orthorhombic Ga2AlN3 (Imm2, orthorhombic)
functional: evGW0 from r2SCAN
least direct gap by evGW0: 4.37 eV
measured: Ga2AlN3 (alloy, P63mc): band gap = 4.09 eV (film, photoluminescence peak)